DFT results

Compound, Space group, System, Functional, Remark, Result, expt.
ordered Ga₀.₂₅Al₀.₇₅N, "P-43m, no. 215", -, DFT (PBEsol), -, lattice constant a 4.407 Å; crystal density 4.011 g/cm³; average nearest-neighbor distance 1.902 Å, -
ordered CdS₀.₄Se₀.₂Te₀.₄, "I-4m2, no. 119", +2.4% uniaxial deformation along [001], DFT (PBE), -, average Poisson strain -0.933 %, -
MoTi₃Si₄, "Pmmm, no. 47", -0.75% (010) biaxial strain, DFT (PBEsol), without LO-TO splitting, top zone-centre optical mode 420 cm-1, -
B20 cobalt monosilicide, "P2₁3, no. 198", +1% (111) biaxial strain, GFN1-xTB (tight binding), without LO-TO splitting, top zone-centre optical mode 408 cm-1, "unstrained CoSi (B20 cubic, P213): highest zone-centre phonon 423.4 cm⁻¹ (single crystal, 40 K, inelastic neutron scattering)"
B3 hafnium nitride, -, pressurized to 5 GPa, DFT (PBE), doubtful: it includes the strain energy of another functional's geometry, enthalpy relative to the P63/mmc phase 317.2 meV atom⁻¹, -
ordered Hg₀.₆Zn₀.₄Se₀.₄Te₀.₆, "R3m, no. 160", -, Stillinger-Weber (force field), -, lowest zone-center optical phonon frequency (negative if imaginary) 26.10 cm-1, -
Ni₃Pt₃FeMn, "P4mm, no. 99", -, WC, doubtful: it includes the strain energy of another functional's geometry, ΔEf -0.15 eV per atom, -
Ta₃Ge₄Si₂, "C2, no. 5", [010]–[001] shear strain: +0.75%, r2SCAN meta-GGA, -, average nearest-neighbor distance 2.605 Å; distance from germanium to the closest atom in its first coordination shell 2.611 Å; maximum distance from Ge to its first-shell neighbors 3.368 Å, -
antiperovskite PbLa₃C, -, -, SCAN, -, volume 28.4 Å³ per atom, -
MnVNP, Cc, +1.6% biaxial strain in the (001) plane, DFT-LDA, -, volume 10.7 Å³ per atom, -
Hf₃Si₃N₈, "C2, no. 5", -, GLLB-SC, -, average electron effective mass 0.73 m₀, -
Bi₃Ca, "Pm-3m, no. 221", -, PBE+D3, doubtful, electronic DOS in a window of about ±0.2 eV centered on the Fermi energy 0.457 states/eV per atom; average Fermi velocity 9.782 10⁵ m/s, -
BaCo2CN, Fmmm, -3% biaxial strain in the (001) plane, DFT (PBE), -, volume 16.7 Å³ per atom, -
Li₄NH (lithium nitride hydride), "I4₁/a, no. 88", +2% (100) biaxial strain, PBE0@PBE, -, calculated VBM–CBM gap 3.65 eV, -
Bi₂Te₂S, "R-3m, no. 166", -, PBE+D3(BJ), -, lowest zone-center optical phonon frequency (negative if imaginary) 40.85 cm-1, -
ScY₃O₆, "R3, no. 146", -, DFT-LDA, -, volume 13.2 Å³ per atom, -
InSe (indium monoselenide), -, "ultrathin sheet, both in-plane lattice constants changed by +1.2%", SevenNet-0 (machine-learned potential), -, E_strained − E_unstrained 1.756 meV atom⁻¹; average in-plane stress (tensile positive) 0.657 N/m, -
hexagonal cadmium telluride, -, -2% (0001) biaxial strain, SevenNet-0 (machine-learned potential), -, volume 35.6 Å³ per atom, unstrained CdTe (F-43m): volume 34.01 Å³/atom (diffraction)
ordered Sc₀.₆Al₀.₄N, "C2/m, no. 12", -, DFT (PBE), without LO-TO splitting, top zone-centre optical mode 629 cm-1, -
TiSi₂C₂Sn, "Imm2, no. 44", -, optB88-vdW, doubtful: it includes the strain energy of another functional's geometry, ΔEf 0.21 eV per atom, -
W4Se5Te3, P3m1, -, DFT-LDA, doubtful: it includes the strain energy of another functional's geometry, ΔEf -0.36 eV per atom, -
TiZrSnS₆, -, ultrathin sheet, DFT-LDA, -, calculated VBM–CBM gap 0.34 eV, -
Si4Ge3C, P-43m, -1.5% uniaxial strain along [111], MS2, -, density of states at the Fermi level 0.029 states/eV per atom, -
wurtzite GaP, P63mc, -2% biaxial strain in the (10-10) plane, DFT (PBEsol), -, E_strained − E_unstrained 9.992 meV atom⁻¹; mean in-plane stress σ∥ (positive = tensile) -3.943 GPa, -